DFT results

DFT-PBEsol run on Al₃Ag intermetallic in P4/mmm, no. 123 finished: resistivity from phonons at 300 K (in the basal plane) = 3.888 μΩ cm, resistivity from phonons at 300 K (along c) = 6.253 μΩ cm, electron-phonon coupling constant λ = 0.377, electrons' mean free path at 300 K = 17.85 nm
DFT-r2SCAN run on Be in P63/mmc, +1.2% uniaxial strain along [0001] (remark: doubtful) finished: resistivity from phonons at 300 K (in the basal plane) = 2.965 μΩ cm, electron-phonon coupling constant λ = 0.162 [expt.: unstrained Be (P63/mmc): resistivity 3.21 μΩ cm (in the basal plane, 293 K, critical evaluation of published data), electron–phonon coupling constant 0.23 (by McMillan's formula, from measured Tc with mu* = 0.13)]
DFT-r2SCAN run on hexagonal close-packed Y finished: resistivity from phonons at 300 K (in the basal plane) = 89.84 μΩ cm, resistivity from phonons at 300 K (along c) = 36.60 μΩ cm, electron-phonon coupling constant λ = 0.713, electrons' mean free path at 300 K = 1.980 nm [expt.: resistivity 72.5 μΩ cm (in the basal plane, 295 K, handbook value), resistivity 35.5 μΩ cm (α, single crystal, along c, 298 K), electron–phonon coupling constant 0.3 (α)]
DFT-r2SCAN run on anti-CdI2-type Ta₂C, at a pressure of 3 GPa finished: resistivity from phonons at 300 K (in the basal plane) = 14.68 μΩ cm, resistivity from phonons at 300 K (along c) = 11.63 μΩ cm, electron-phonon coupling constant λ = 0.193, electrons' mean free path at 300 K = 18.28 nm [expt.: Ta2C (P-3m1) at ambient pressure: resistivity 49 μΩ cm (293 K)]
DFT-PBEsol run on AlB2-type ZrB₂ in P6/mmm, no. 191 finished: resistivity from phonons at 300 K (in the basal plane) = 4.460 μΩ cm, resistivity from phonons at 300 K (along c) = 5.624 μΩ cm, electron-phonon coupling constant λ = 0.114, electrons' mean free path at 300 K = 51.13 nm [expt.: resistivity 9.2 μΩ cm (298 K), resistivity 10 μΩ cm (AlB2-type hexagonal, ceramic, 300 K, four-probe ac resistivity)]
DFT-PBEsol run on TaGa₃ intermetallic in I4/mmm, no. 139 finished: resistivity from phonons at 300 K (in the basal plane) = 26.85 μΩ cm, resistivity from phonons at 300 K (along c) = 29.33 μΩ cm, electron-phonon coupling constant λ = 0.169, electrons' mean free path at 300 K = 17.30 nm
DFT-PBEsol run on In in I4/mmm finished: resistivity from phonons at 300 K (in the basal plane) = 7.558 μΩ cm, resistivity from phonons at 300 K (along c) = 8.080 μΩ cm, electron-phonon coupling constant λ = 0.926, electrons' mean free path at 300 K = 9.433 nm [expt.: resistivity 8.33 μΩ cm (in the basal plane, 298 K), resistivity 8 μΩ cm (tetragonal, single crystal, along c, 298 K), electron–phonon coupling constant 0.834 (fct, tunnelling spectroscopy)]
DFT-PBEsol run on NaAlSi in P4/nmm, +2% biaxial strain in the (001) plane (remark: doubtful) finished: resistivity from phonons at 300 K (in the basal plane) = 59.13 μΩ cm, resistivity from phonons at 300 K (along c) = 1629 μΩ cm, electron-phonon coupling constant λ = 0.324, electrons' mean free path at 300 K = 6.663 nm [expt.: unstrained NaAlSi (tetragonal anti-PbFCl type, P4/nmm): resistivity 1660 μΩ cm (in the basal plane, 300 K, electrical transport), resistivity 19700 μΩ cm (along c, 300 K, electrical transport)]
DFT-r2SCAN run on body-centered cubic Rb, +2.4% equibiaxial strain in (111) finished: resistivity from phonons at 300 K (in the basal plane) = 6.442 μΩ cm, resistivity from phonons at 300 K (along c) = 5.847 μΩ cm, electron-phonon coupling constant λ = 0.115, electrons' mean free path at 300 K = 43.68 nm [expt.: unstrained Rb (Im-3m): resistivity 12.84 μΩ cm (293.15 K); unstrained Rb (bcc, Im-3m): resistivity 13.1 μΩ cm (298 K)]
DFT-PBEsol run on Ta₂Si (tantalum silicide) in I4/mcm, no. 140 finished: resistivity from phonons at 300 K (in the basal plane) = 45.10 μΩ cm, resistivity from phonons at 300 K (along c) = 27.30 μΩ cm, electron-phonon coupling constant λ = 0.370, electrons' mean free path at 300 K = 5.305 nm [expt.: resistivity 124 μΩ cm (293 K)]
DFT-r2SCAN run on rock-salt LaS in Fm-3m, +2% biaxial strain in the (001) plane finished: resistivity from phonons at 300 K (in the basal plane) = 21.68 μΩ cm, resistivity from phonons at 300 K (along c) = 18.14 μΩ cm, electron-phonon coupling constant λ = 0.464, electrons' mean free path at 300 K = 5.987 nm [expt.: unstrained LaS (Fm-3m): resistivity 25 μΩ cm (295 K); unstrained LaS (cubic, Fm-3m): resistivity 25 μΩ cm]
DFT-r2SCAN run on hexagonal close-packed Lu, uniaxial [0001] strain of +1% finished: resistivity from phonons at 300 K (in the basal plane) = 79.20 μΩ cm, resistivity from phonons at 300 K (along c) = 34.56 μΩ cm, electron-phonon coupling constant λ = 0.688, electrons' mean free path at 300 K = 2.165 nm [expt.: unstrained Lu (P63/mmc): resistivity 76.6 μΩ cm (in the basal plane, 295 K, handbook value), resistivity 34 μΩ cm (single crystal, along c, at standard temperature), electron–phonon coupling constant 0.31]
DFT-PBEsol run on β-MoB₂, +1% equibiaxial strain in (0001) finished: resistivity from phonons at 300 K (in the basal plane) = 13.09 μΩ cm, resistivity from phonons at 300 K (along c) = 6.408 μΩ cm, electron-phonon coupling constant λ = 0.376, electrons' mean free path at 300 K = 9.829 nm [expt.: unstrained MoB2 (hexagonal, P6/mmm): resistivity 45 μΩ cm; unstrained MoB2 (phase not stated): resistivity 45 μΩ cm (293 K)]
DFT-r2SCAN run on ordered TaAs₀.₅P₀.₅ in P6̄m2, no. 187 (remark: doubtful) finished: resistivity from phonons at 300 K (in the basal plane) = 36.22 μΩ cm, resistivity from phonons at 300 K (along c) = 13.05 μΩ cm, electron-phonon coupling constant λ = 0.075, electrons' mean free path at 300 K = 25.36 nm
DFT-r2SCAN run on Ru₂AlSi (ruthenium aluminum silicide) in P4/mmm, no. 123, (1+1) SL finished: resistivity from phonons at 300 K (in the basal plane) = 5.499 μΩ cm, resistivity from phonons at 300 K (along c) = 6.262 μΩ cm, electron-phonon coupling constant λ = 0.233, electrons' mean free path at 300 K = 18.63 nm
DFT-r2SCAN run on AlB2-type NbB₂ in P6/mmm, no. 191, at a pressure of 2 GPa finished: resistivity from phonons at 300 K (in the basal plane) = 9.480 μΩ cm, resistivity from phonons at 300 K (along c) = 9.371 μΩ cm, electron-phonon coupling constant λ = 0.782, electrons' mean free path at 300 K = 6.973 nm [expt.: NbB2 (P6/mmm) at ambient pressure: resistivity 32 μΩ cm (300 K), electron–phonon coupling constant 0.36 (polycrystal, by McMillan's formula, McMillan formula from calorimetric Tc and Debye temperature); NbB2 (hexagonal, P6/mmm) at ambient pressure: resistivity 32 μΩ cm]